## Y9Sc2InN12 (space group C2/m)
HSE06 results
calculated largest gap near EF: 1.467 eV
calculated energy of the lowest unoccupied state relative to the highest occupied state: 1.467 eV

## (010)-oriented fergusonite LaNbO4 surface, thickness t = 11.4 Å
PBE results
electron affinity χ: 2.98 eV

## Cd2HgS3 (space group P3m1, #156)
PBEsol results
cell parameter a: 4.142 Å
c-axis length: 20.22 Å

## Sn2GeSi3C6 (space group P-62m, #189)
rVV10 results
formation energy per atom: 0.84 eV per atom

## ordered InTe0.5Se0.5, two-dimensional crystal
PBE+D3(BJ) results
remark: doubtful
electron affinity χ: 4.09 eV

## (110)-oriented NbN surface (space group I4_1md, #109), thickness t = 6.1 Å
BLYP results
remark: doubtful: it includes the strain energy of another functional's geometry
surface formation energy: 2.22 J/m2

## In4GaP4As (space group Cm, #8)
PET-OMat-S+D3(BJ) (machine-learned potential) results
bulk modulus B: 64 GPa

## A15 Mo3Os (space group Pm-3n)
LDA results
electronic density of states near the Fermi level (within about 0.4 eV): 0.963 states/eV per atom

## Pt6Au5Zn (space group P-6m2, #187), Ag_{Au} (site 2 of 3), x_Ag = 20%
PBEsol results
cell parameter a: 2.779 Å
c-axis length: 27.99 Å
⟨d⟩ from the doped site to its 12 NNs: 2.814 Å
change in cell volume per atom: -0.314 %

## Rb2CaSnCl5Br (space group Amm2, #38)
LDA results
formation energy per atom: -1.96 eV per atom

## (11-20)-oriented AlB2-type YSi2 surface, thickness t = 4.1 Å
WC results
calculated VBM–CBM gap: 0.00 eV
experiment: bulk YSi2 (phase not stated): band gap 0 eV (metallic, no gap)

## MoPt2 (space group Immm), (001) surface, 8.4 Å film
PBE results
electronic density of states near the Fermi level (within about 0.2 eV): 0.944 states/eV per atom

## LaBC (space group I4mm, #107), Ca_{La}, 1-in-8 replacement
PBEsol results
ΔE_sub: 1.37 eV

## Nb2VSi6 (space group C222, #21), neutral vanadium-on-Si antisite defect (next to 2 Nb, 5 Si and 3 V), 36-atom cell, chemical potentials of the pure elements
PET-OMat-S (machine-learned potential) results
energy of formation: 1.17 eV

## BaAl4 (space group Immm), neutral Al vacancy (4-fold site), under -3% of biaxial strain in the (100) plane, 25-atom cell, Ba-rich
MACE-MPA-0 (machine-learned potential) results
energy of formation: 0.68 eV

## C11b HfPd2, V_{Hf}^0, (001)-oriented, in-plane biaxial strain of +2.4%, supercell size 27 atoms
PBE results
average outward relaxation of the first-neighbor shell around the defect: 0.015 Å
maximum displacement of a host atom from its unrelaxed position: 0.323 Å

## LiCoAs (space group P4/nmm, #129)
SCAN results
remark: doubtful
electronic density of states near the Fermi level (within about 0.4 eV): 0.518 states/eV per atom

## HgCd2ZnO4 (space group P3m1)
PBEsol results
formation energy per atom: -0.88 eV per atom

## ZnAlGaSe4 (space group I-4, #82)
MACE-MPA-0 (machine-learned potential) results
ΘD (elastic): 261.0 K

## C15 ScNi2
PBEsol results
electronic density of states near the Fermi level (within about 0.4 eV): 0.803 states/eV per atom

## GaAl6 (space group C2/m), (100) surface, 14.1 Å film
PBEsol results
work function: 4.03 eV

## (11-20)-oriented SnSi4C3Ge2 surface (space group R3m, #160), thickness t = 7.0 Å
r2SCAN+SOC results
work function: 4.67 eV

## quartz (SiO2) (space group P3_221, #154)
MACE-MPA-0 (machine-learned potential) results
average volume per atom: 13.4 Å³/atom
experiment: volume 13.03 Å³/atom (diffraction)

## AlB3P2Sb2 (space group Cmm2, #35), Ge_{B} (next to 2 P and 2 Sb), 1-in-12 replacement
r2SCAN results
electronic density of states near the Fermi level (within about 0.4 eV): 0.098 states/eV per atom